GaB2As3 (Imm2, no. 44), at the lattice parameters of GaB2P3 / HSE06 hybrid DFT / mean distance to the nearest neighbour: 2.037 Å / mean distance from the As site to its first shell of neighbours: 2.003 Å
Lu2Se3 (R-3) / DFT (PBEsol) / mean electron mass: 0.57 m_e
V6PtAl (Pm-3, no. 200) / MACE-MPA-0 (machine-learned potential) (remark: without LO-TO splitting) / top optical phonon: 330 cm-1
Co6Ni2SiGe3 (P3m1, no. 156) / DFT (PBEsol) / net moment: 0.01 μB/atom
SrPtCuGa2 (P4/nmm, no. 129) / DFT (PBEsol) / volume: 19.0 Å³/atom
Zr6Co4AgAu (I4/mmm, no. 139), ε = +1% along [001], all other strain components zero / DFT (PBEsol) / density of states within about 0.4 eV of the Fermi level: 1.124 states/eV per atom / energy relative to the unstrained cell: 0.997 meV/atom / uniaxial stress, positive in tension: 1.913 GPa
La4RuMn3 (Pmm2) / DFT (PBEsol) / net moment: 0.36 μB/atom
stannite Cu2HgSnS4, biaxially strained by -2% in the (001) plane / r2SCAN meta-GGA / energy relative to the unstrained cell: 4.141 meV/atom / mean in-plane stress, positive in tension: -1.512 GPa
Cd6HgTe7 (R3m) / Stillinger-Weber (force field) / lowest optical phonon at the zone centre (negative if imaginary): 20.46 cm⁻¹
C17H10N5O8Se4 (P-1, no. 2), at the lattice parameters of C17H10N5O8S4 / r²SCAN+D3(BJ) / hole mass (harmonic mean over directions): 2.070 m_e / shear modulus (Hill average): 6.59 GPa / Young's modulus (Hill average): 17.58 GPa / Poisson's ratio (Hill average): 0.333
Ca3SiO (Pnma, no. 62) / r²SCAN+rVV10 / computed smallest direct gap: 0.322 eV; vs measured: band gap = 0.87 eV (powder, diffuse reflectance)
CrRh2 (I4/mmm, no. 139) / r²SCAN+rVV10 / density of states within about 0.2 eV of the Fermi level: 0.953 states/eV per atom / mean Fermi velocity: 4.552 10⁵ m/s
V3Fe4 (I4/mmm, no. 139), biaxially strained by -1% in the (001) plane / DFT (PBEsol) (remark: doubtful) / strain normal to the (001) plane: 0.880 %
Mg3OSe2 (Immm, no. 71) / MS0 / onset of strong absorption (10 per μm): 4.267 eV / reflectance at 589 nm: 17.37 % / refractive index at 589 nm: 2.429 / extinction coefficient at 589 nm: 0.008 / refractive index at 193 nm: 2.917 / extinction coefficient at 193 nm: 1.682
K2FeFCl4 (P4/mmm) / DFT (PBEsol) (remark: not the ground state; doubtful: the gap is so narrow that the bands may be inverted) / mean electron mass: 2.58 m_e
CsMg2Zn2As3 (Pmmm, no. 47) / r2SCAN meta-GGA / energy of formation: -0.64 eV/atom
LaCr2SiGeC (P4mm, no. 99) / r²SCAN+SOC / density of states within about 0.2 eV of the Fermi level: 0.427 states/eV per atom / largest spin moment on one atom: 2.053 μB / largest orbital moment on one atom, in size: 0.006 μB
MgCr5Te8 (F-43m, no. 216) / HSEsol / net moment: 1.14 μB/atom
Pt2Mg3 (P-3m1) / AM05 / lowest optical phonon at the zone centre (negative if imaginary): 95.64 cm⁻¹
alpha-lead(IV) oxide, at 2 gigapascals / r2SCAN meta-GGA / volume: 13.6 Å³/atom; vs measured: PbO2 (Pbcn) at ambient pressure: volume = 13.49 Å³/atom (diffraction)
LaV2 (P6/mmm) / PBEsol+U (remark: not the ground state; doubtful) / volume: 19.8 Å³/atom
TlCrF6 (R-3, no. 148), biaxially strained by +0.75% in the (0001) plane / r²SCAN+rVV10 / net moment: 0.38 μB/atom
Pt4Ni3PdAu4Al4 (I4mm) / DFT-LDA (remark: doubtful: it includes the strain energy of another functional's geometry) / energy of formation: -0.51 eV/atom
CsAu (Pm-3m) / rev-vdW-DF2 / volume: 39.7 Å³/atom; vs measured: volume = 38.71 Å³/atom (diffraction)